Simulation summary

formula; space group; system; method; remark; heat of formation [eV/atom]; experimental value
Mg2Pb8Te5SSe4; Amm2, #38; -; r²SCAN; -; -0.6; -
NbMoS2Se2; Imm2; -; rVV10; -; -0.9; -
LaRhSb2; P4/nmm; -; DFT-LDA; doubtful: it includes the strain energy of another functional's geometry; -0.8; -
Zn2YbAs2; P-3m1, #164; -; rMS-RPBEl; doubtful: it includes the strain energy of another functional's geometry; -0.7; -
Sc4Ni2GaGe4; C2/m; -; r²SCAN; -; -0.8; -
Ga3NAsSb; Imm2, #44; -; DFT-LDA; doubtful: it includes the strain energy of another functional's geometry; -0.1; -
Ru4NiAl4Ge; Cm; -; r²SCAN+rVV10; doubtful: it includes the strain energy of another functional's geometry; -0.7; -
Al4Ba4P4ON; Cmmm, #65; -; SevenNet-0 (machine-learned potential); -; -1.0; -
TiAuAl; P-6m2; -; r²SCAN; -; -0.5; -
Nb4GeSe8; F-43m, #216; -; GGA-PBEsol; -; -0.8; -
Ca3Cu2O4Br2; I4/mmm; -; r²SCAN+D3(BJ); -; -2.2; -
NiCoTaSi3; R3m, #160; -; HSE; doubtful: it includes the strain energy of another functional's geometry; -0.4; -
Ti2NiAl; I4/mmm; -; GGA-PBEsol; -; -0.4; -
InHg2AgSe2S2; Fmm2, #42; -; PET-MAD-S 1.6 (machine-learned potential); -; -0.4; -
β-NaFeO2-type CdGeN2; -; -; GGA-PBEsol; -; -0.1; -
SnVS2Se2; Pm, #6; -; r²SCAN+D3(BJ); -; -0.7; -
InS; I4/mcm, #140; -; HSE; -; -0.5; InS (Pnnm): formation enthalpy -140 kJ/mol, or -0.7 eV/atom (298 K, thermochemical tables)
CuTaTi; P4/nmm, #129; -; r²SCAN+D3(BJ); -; -0.1; -
Bi6Cu2SiGeSe14; P3; -; r²SCAN; -; -0.4; -
CdHg3S3Se; Amm2; -; optB88-vdW; doubtful: it includes the strain energy of another functional's geometry; -0.4; -
Sn2Ag2Ba3; C2/m, #12; -; HSE; doubtful: it includes the strain energy of another functional's geometry; -0.5; -
Rh4CuAl5; P4/mmm; -; GGA-PBEsol; -; -0.9; -
AgCuIn2Te3S; Cm; -; r²SCAN; -; -0.4; -
MoLuRa2O6; Fm-3m, #225; -; HSE; doubtful: it includes the strain energy of another functional's geometry; -2.7; -
Cd4TeS2Se; Cm, #8; -; WC; doubtful: it includes the strain energy of another functional's geometry; -0.5; -
ordered Zr1.5Ti1.5Ir; R32, #155; -; vdW-DF3-opt2; doubtful: it includes the strain energy of another functional's geometry; -0.5; -
Al4PtRhCo; C2/m, #12; -; TM; doubtful: it includes the strain energy of another functional's geometry; -0.7; -
SrPb3O4; Pm-3m; -; r²SCAN; -; -1.5; -
AlIn3Sb2As2; Amm2, #38; -; PET-OMAD-S (machine-learned potential); -; -0.1; -
Mg12Rb2CsAs9; Cmmm, #65; -; SCAN; doubtful: it includes the strain energy of another functional's geometry; -0.8; -
InSc6N7; I4/mmm, #139; -; r²SCAN+D3(BJ); -; -1.9; -
Pd2Te2SeS; P3m1, #156; 2D sheet, number of layers: 1; PET-OMAD-S (machine-learned potential); doubtful: it includes the strain energy of another functional's geometry; -0.2; -